Calculated properties

We ran r2SCAN meta-GGA on MoWN2 (space group P-6m2) (P-6m2 order with 6% unlike pairs) and found that its V/N is 10.0 Å³/atom.
We ran DFT (PBEsol) on Li2NiW2O8 (space group #2) (-1.5% biaxial strain in the (010) plane) and found that its V/N is 10.0 Å³/atom. In experiments on unstrained Li2NiW2O8 (P-1), the volume is 10.34 Å³/atom (diffraction).